How well do first-principles methods describe C6H6Cl2N4O2 (P-1)?

### Volume
| source | value | notes |
|---|---|---|
| r2SCAN+rVV10 | 11.39 Å³/atom | calculated |
| measured | 11.90 Å³/atom | 150 K, diffraction |